Zn$_{2}$SnSiO$_{6}$ (space group R3, rhombohedral)
functional: HSE06
lowest optical phonon at the zone centre (negative if imaginary): 114.4 cm⁻¹

LaCo$_{2}$SnSi (space group I4mm, tetragonal)
functional: HSE06
formation energy: -0.36 eV/atom

AsKP2Zn4 (space group P4/mmm, tetragonal)
functional: r2SCAN
electron effective mass: 0.23 m_e

galena (PbS) (space group Fm-3m), +0.5% uniaxial strain along [110]
functional: MACE-MPA-0 (machine-learned potential)
volume: 27.3 Å³/atom
experiment: unstrained PbS (Fm-3m): volume 25.91 Å³/atom (150 K, diffraction)

Cr3N (space group P6322), -3% biaxial strain in the (0001) plane
functional: LDA
volume: 9.4 Å³/atom

La3MgN (space group P4/mmm)
functional: PBEsol
volume: 25.9 Å³/atom

Ta$_{5}$Nb$_{3}$ (space group P4/mmm, tetragonal)
functional: PBEsol
remark: without LO-TO splitting
highest zone-center phonon: 200 cm-1

Be$_{2}$Sn$_{2}$P$_{3}$As (space group C2, monoclinic), -2.4% biaxial strain in the (001) plane
functional: PBEsol
lowest optical phonon at the zone centre (negative if imaginary): 87.61 cm⁻¹

Pd$_{5}$Zn$_{2}$Cu (space group I4/mmm, tetragonal)
functional: PBEsol
remark: doubtful
density of states within about 0.2 eV of the Fermi level: 0.342 states/eV per atom

MgZnS$_{2}$ (space group P$\bar{4}$m2, tetragonal), +1% biaxial strain in the (001) plane
functional: PBEsol on HSE06 bands+SOC
electron mobility at 300 K (mean over directions): 297.9 cm²/(V s)
electron mobility at 300 K (in the strained plane, on average): 301.3 cm²/(V s)
electron mobility at 300 K (normal to the strained plane): 291.1 cm²/(V s)
hole mobility at 300 K (mean over directions): 22.34 cm²/(V s)
hole mobility at 300 K (in the strained plane, on average): 21.11 cm²/(V s)
hole mobility at 300 K (normal to the strained plane): 24.81 cm²/(V s)

La$_{2}$Pt$_{2}$SbP (space group P3m1, trigonal)
functional: PBEsol
bulk modulus: 106 GPa

Y4HfZrN6 (space group C2/m), -2.4% biaxial strain in the (001) plane
functional: PBEsol
calculated band gap: 0.00 eV